DFT results

GGA-PBEsol gives 10H-ZnS (space group P63mc) (+0.5% biaxial strain in the (0001) plane) a V/N of 19.4 A^3/atom. Experiment gives unstrained ZnS (10-layer polytype, P63mc) a volume of 19.76 Å³/atom (diffraction). GGA-PBEsol gives Ti3SrBa2O9 (space group No. 35) ((010) in-plane biaxial strain of -2.4%) a V/N of 12.0 A^3/atom. PBE+U gives Bi4In3Eu3 (space group No. 220) a V/N of 34.1 A^3/atom. EAM (force field) gives CuNiCo (space group No. 5) ((010) in-plane biaxial strain of -4.5%) a V/N of 10.8 A^3/atom. GGA-PBE predicts that Mn6NbTa6C8 (space group No. 175) has a V/N of 11.3 A^3/atom. GFN1-xTB (tight binding) predicts that ordered W0.5Mo0.5S2 (space group No. 187) (-1.2% axial strain in the [11-20] direction) has a V/N of 17.2 A^3/atom. GGA-PBEsol predicts that Sn4Cu (space group No. 68) has a V/N of 23.4 A^3/atom. GGA-PBEsol predicts that MgZnO2 (space group P3m1) (-1.5% uniaxial strain along [0001]) has a V/N of 11.8 A^3/atom. PET-OMat-S (machine-learned potential) gives AuNiMn2Sb2 (space group No. 160) a V/N of 19.8 A^3/atom. GFN1-xTB (tight binding) predicts that Si2C3 (space group No. 119) (-2.4% axial strain in the [001] direction) has a V/N of 9.9 A^3/atom. PET-OMAD-S (machine-learned potential) predicts that Sc2O2Te (space group No. 139) (-2% axial strain in the [001] direction) has a V/N of 15.3 A^3/atom. MACE-MPA-0 (machine-learned potential) predicts that WHfO4 (space group No. 7) ((001) in-plane biaxial strain of +0.5%) has a V/N of 11.8 A^3/atom.